Simulation summary

With PBEsol, we obtain for titanium dicarbide (P6/mmm) (remark: without LO-TO splitting) a top zone-centre optical mode of 1149 cm⁻¹.
Calculations on C1 N1 Ti3 (R3m) with PBEsol (remark: doubtful: the cell is unstable against strain in DFT) yield an elastic tensor component C11 of 407.4 GPa, an elastic tensor component C12 of 82.29 GPa, an elastic tensor component C13 of 87.13 GPa, an elastic tensor component C33 of 376.7 GPa and an elastic tensor component C44 of -93.36 GPa.
As measured, Si (diamond cubic, Fd-3m) at ambient pressure has a highest zone-centre phonon of 520 cm⁻¹ (single crystal, micro-Raman). With PET-OMAD-S (machine-learned potential), we obtain for elemental silicon (under 8 GPa) (remark: without LO-TO splitting) a top zone-centre optical mode of 548 cm⁻¹.
In the lab, TlInS2 (R-3m) shows a = 3.83, c = 22.23 Å (α-NaFeO2 type, 298 K). Calculations on TlInS2-II (R-3m) with PBEsol yield a density of 6.790 g cm⁻³, an average nearest-neighbor distance ⟨dNN⟩ of 2.769 Å, a cell length a of 3.844 Å, a c-axis length of 21.97 Å and an average of the 6 shortest interatomic distances from the Tl site of 3.142 Å.
Calculations on Al1 B1 P2 (P4̄m2) (under 10 GPa) with PBE+D3(BJ) yield an effective mass of electrons of 0.43 m₀.
Calculations on C1 O1 Ti2 (R3̄m) with AM05 yield an average DOS within approximately ±0.2 eV of the Fermi level of 0.415 states/eV per atom and a mean Fermi speed of 4.841 10⁵ m/s.
In experiments on CdS (hexagonal, P63mc), the Poisson's ratio is 0.38 (polycrystal, 293 K). In experiments on CdS (hexagonal, point group 6mm, P63mc), the longitudinal speed of sound is 4500 m/s (single crystal, extensional mode). In experiments on CdS (wurtzite, P63mc), the transverse speed of sound is 1.84 km/s and the Debye temperature is 220 K. With PET-OMAD-S (machine-learned potential), we obtain for CdS (P63mc) an elastic tensor component C44 of 14.21 GPa, a Poisson's ratio (Hill) of 0.375, a polycrystalline longitudinal sound velocity of 4.117 km/s, a transverse elastic wave velocity in the polycrystal of 1.839 km/s and a θD from the mean sound velocity of 212.0 K.
With AM05, we obtain for Föppl-structure dilithium peroxide (ε_biax = +1.5% in the (112̄0) plane) an energy relative to the unstrained structure of 1.643 meV per atom and an average in-plane stress (tensile positive) of 2.244 GPa.
With PBEsol, we obtain for Br4 Li3 Na1 (Pm3̄m) an effective mass of electrons of 0.33 m₀.
With PBEsol, we obtain for C3 Nb2 Ti1 (Immm) a mean atomic volume of 10.7 Å³/atom.
Experimentally, AlP (F-43m) has a band gap of 2.45 eV (300 K, indirect). With PBEsol, we obtain for aluminum monophosphide (I4̄m2) a calculated electronic band gap of 1.45 eV.
With LDA, we obtain for Al2 Cu1 Ir1 (P4/mmm) a softest optical mode frequency at q = 0 (negative if unstable) of 121.9 cm⁻¹.
Calculations on Mo1 N2 Nb1 (Pmm2) with PBEsol yield a bulk elastic modulus of 358 GPa.
With PBEsol, we obtain for Al2 P1 Sb1 (P4̄m2) (uniaxial strain ∥ [001]: -0.75%) a bulk elastic modulus of 68 GPa.
With SevenNet-0 (machine-learned potential), we obtain for Si2 Ta1 Zr1 (R3̄m) (remark: doubtful: it relaxed to a cell whose proportions differ from the given one's by over 8%) a mean atomic volume of 17.9 Å³/atom.
Calculations on A15 niobium stannide (Pm3̄n) (ε_biax = +1% in the (001) plane) with LDA yield an average DOS within approximately ±0.2 eV of the Fermi level of 1.344 states/eV per atom.
With PBEsol, we obtain for PtCaO2 (R-3m) a mean atomic volume of 14.6 Å³/atom.
Calculations on hexagonal lanthanum trichloride (P6₃/m) (ε_biax = -1.5% in the (0001) plane) with PBEsol yield a softest optical mode frequency at q = 0 (negative if unstable) of 83.36 cm⁻¹, a lattice thermal conductivity at 300 K, averaged over x, y and z of 2.605 W m-1 K-1, a lattice thermal conductivity κ⊥ (normal to c) at 300 K of 2.119 W m-1 K-1, a c-axis phonon thermal conductivity κph at T = 300 K of 3.576 W m-1 K-1 and a Tr(κL)/3 at 300 K with zero isotopic mass variance of 2.627 W m-1 K-1.
Calculations on C1 N3 Ti4 (Pm3̄m) with PET-OMAD-S (machine-learned potential) yield a bulk elastic modulus of 280 GPa.
Calculations on beta-trilithium antimonide (+1.6% biaxial strain in (001), no Poisson relaxation) with MS2 yield an effective mass of electrons of 0.36 m₀.
With PBEsol, we obtain for SnN3 (R-3m) a VRH shear modulus G of 50.96 GPa, an aggregate Young's modulus Y (VRH) of 131.7 GPa, an elastic tensor component C11 of 192.1 GPa, an elastic tensor component C12 of 107.2 GPa, an elastic tensor component C13 of 42.52 GPa and an elastic tensor component C33 of 190.9 GPa.
With PET-OMAD-S (machine-learned potential), we obtain for La1 S2 Y1 (P4/mmm) a transverse elastic wave velocity in the polycrystal of 2.498 km/s and a θD from the mean sound velocity of 295.7 K.
Calculations on Hf3 N4 Zr1 (Pm3̄m) with r2SCAN yield a mean atomic volume of 11.7 Å³/atom.
Measurements on K2PdBr4 (P4/mmm) find an optical gap of 1.82 eV (single crystal, 8 K, optical absorption). With PBE0, we obtain for K2PdBr4 (P4/mmm) a calculated direct gap Eg,dir of 3.287 eV.